First-principles data

| Formula | Symmetry | System | Functional | Remark | Result | expt. |
|---|---|---|---|---|---|---|
| B2 Er2 Li2 O10 Se1 | P21/c | (100) facet | r2SCAN | - | surface energy 0.8 J/m² | - |
| Ge1 Mg2 P4 Sn1 | I-4 | - | r2SCAN | - | bulk modulus 67 GPa | - |
| PbNi(BO3)2 | R-3 | - | r2SCAN+U | - | shear modulus 76 GPa; Young's modulus 196 GPa | - |
| Cr1 O6 Pr1 Te1 | P-31c | - | Boltzmann equation in r2SCAN+U | without scattering by spins | ratio of the best direction's lattice thermal conductivity to the worst's at 300 K by the Boltzmann equation in r2SCAN+U 1.22; lattice thermal conductivity in its worst direction at 300 K by the Boltzmann equation in r2SCAN+U 6.71 W/(m K); mean lattice thermal conductivity in r2SCAN+U at 300 K 7.71 W/(m K) | - |
| Ga2 Mg1 N4 Si1 | Pmn21 | - | r2SCAN+rVV10 | - | density 4.71 g/cm³; energy above competing phases 6 meV/atom; cohesive energy 5.05 eV/atom | - |
| Ca1 Li4 Zn2 | R-3m | - | r2SCAN | - | magnetic moment 0.0 μB per atom | - |
| RuIn3 | P42/mnm | - | Boltzmann equation in r2SCAN | - | share of the lattice thermal conductivity that is tunnelling between modes at 300 K by the Boltzmann equation in r2SCAN 5.38 %; ratio of the best direction's lattice thermal conductivity to the worst's at 300 K by the Boltzmann equation in r2SCAN 1.20; lattice thermal conductivity in its worst direction at 300 K by the Boltzmann equation in r2SCAN 3.33 W/(m K); mean width of the phonons, as a share of their frequency, at 300 K by the Boltzmann equation in r2SCAN 1.19 %; mean lattice thermal conductivity in r2SCAN at 300 K 3.77 W/(m K) | thermal conductivity 5.5 W/(m K) (300 K, less the electrons' part, lattice part) |
| In1 S3 Sc1 | Cmc21 | - | strained cells' stresses (r2SCAN) | - | longitudinal modulus, as AMSET was given it 50 GPa | - |
| Gd2 O15 W4 | P21/c | - | Boltzmann equation in r2SCAN+U | without scattering by spins | ratio of the lattice thermal conductivity in r2SCAN+U at 300 K in the best direction to that in the worst 1.53; lattice thermal conductivity in r2SCAN+U at 300 K in the worst direction 0.78 W/(m K); mean lattice thermal conductivity at 300 K by the Boltzmann equation in r2SCAN+U 1.01 W/(m K) | - |
| B6 Ta2 Ti3 | Cmmm | - | r2SCAN | - | computed band gap 0.0 eV | - |
| F6 Hg1 Na2 | Pnnm | - | harmonic phonons (r2SCAN, with PBEsol's Born charges) | - | zero-point energy by r2SCAN 41.4 meV per atom; top of the phonon spectrum by r2SCAN 490 cm⁻¹; lowest phonon among the waves that double the cell (negative if imaginary) by r2SCAN 19 cm⁻¹; ratio of the lowest phonon gap's upper edge to its lower (1 if there is no gap) by r2SCAN 1.11; harmonic heat capacity per volume at 298 K by r2SCAN 2.326 MJ/(m³·K) | - |
| fresnoite (Ba2TiSi2O8) | - | - | r2SCAN | - | bulk modulus 90 GPa | bulk modulus 77.6 GPa (fresnoite, 298 K, adiabatic) |
| strontium trisulfide | Aea2 | - | r2SCAN+rVV10 | - | formation energy -1.2 eV per atom | - |
| Hf6 N1 O1 | R-3 | temperature: 1000, mass of: Hf, mass: 16.0 | Boltzmann equation in r2SCAN, with Hf's mass set to 16 | - | mean width of the phonons, as a share of their frequency, at 1000 K by the Boltzmann equation in r2SCAN, with one element's mass changed 1.60 %; share of the lattice thermal conductivity that is tunnelling between modes at 1000 K by the Boltzmann equation in r2SCAN, with one element's mass changed 7.00 %; share of the heat-carrying phonons' scattering that is by four-phonon collisions at 1000 K by the Boltzmann equation in r2SCAN, with one element's mass changed 12.0 %; free path beyond which half of the heat is carried at 1000 K by the Boltzmann equation in r2SCAN, with one element's mass changed 9.2 nm | - |
| Ca6 Se8 Zr1 | Fm-3m | - | r2SCAN | - | bulk modulus 46 GPa | - |
| Be1 Hg2 Te3 | Cc | - | r2SCAN+rVV10 | - | volume 30 Å³ per atom | - |
| Cl4 Sr1 | P-1 | - | r2SCAN | - | density 2.58 g/cm³; energy above competing phases 57 meV/atom; cohesive energy 3.09 eV/atom | - |
| Aurivillius-phase strontium bismuth tantalate | Cmc21 | - | HSE06 | - | computed least direct gap 3.81 eV; computed band gap with spin-orbit coupling 3.78 eV; density 8.60 g/cm³; energy above competing phases -12 meV/atom | band gap 3.94 eV (photoconductivity), density 8.801 g/cm³ (from XRD lattice parameters) |
| rubidium hexachlorotechnetate(IV) | Fm-3m | - | time-dependent r2SCAN | - | main peak of electron energy loss by TDDFT 23.4 eV | - |
| F7 Lu2 Na1 | R-3m | - | r2SCAN | - | volume 13 Å³ per atom | - |
| Li2CdTiO4 | I-42m | - | r2SCANh | - | formation energy -2.4 eV per atom | - |
| As4 Ba2 Fe2 O11 | I4/mcm | - | r2SCAN+U | - | magnetic moment 0.0 μB per atom | - |
| K1 La2 Nb1 O6 | P21/c | (11-2) facet | r2SCAN | - | surface energy 0.8 J/m² | - |
| Cs1 F6 Mg1 V1 | Imma | - | r2SCAN+U | - | formation energy -3.5 eV per atom | - |
| Ag2 Ce1 K2 S4 | C2/m | - | a photodiode's simulation (drift-diffusion, with HSE06's gap and carriers and r2SCAN+rVV10's spectrum) | - | bandwidth-efficiency product 0.00 GHz; quantum efficiency at 850 nm 0.00 % | - |
| lithium calcium silicate | I-42m | (001) facet | r2SCAN | - | surface energy 1.0 J/m² | - |
| Ge1 Li2 Pd1 | F-43m | - | r2SCAN | - | root-mean-square Fermi velocity 9.38 10⁵ m/s; plasma frequency along a 7.47 eV; plasma frequency along b 7.47 eV; plasma frequency along c 7.47 eV | - |
| Ca1 O6 W2 | Pnma | - | HSE06 | - | largest atomic moment 0.22 μB; magnetisation 0.10 T | - |
| Ca4 Ge1 N4 | P-1 | - | r2SCAN | - | density 3.51 g/cm³; energy above competing phases 16 meV/atom; cohesive energy 4.46 eV/atom | - |
| In5 Sb3 Sn1 Te1 | P1 | - | HSE06 | - | computed least direct gap 0.31 eV | - |
| ordered Mg0.5Cd0.5S | P-4m2 | - | r2SCAN+rVV10 | - | formation energy -1.2 eV per atom | - |
| Be1 Ca1 P1 | P63/mmc | - | r2SCAN | - | spin polarisation of the current, negative for the minority spin 0.00 %; lowest plasma frequency of any direction 3.97 eV; highest plasma frequency of any direction 4.36 eV; resistivity times mean free path 15.7 10⁻¹⁶ Ω m²; resistivity times mean free path, along the best axis 14.5 10⁻¹⁶ Ω m²; resistivity times mean free path, along the worst axis 18.7 10⁻¹⁶ Ω m² | - |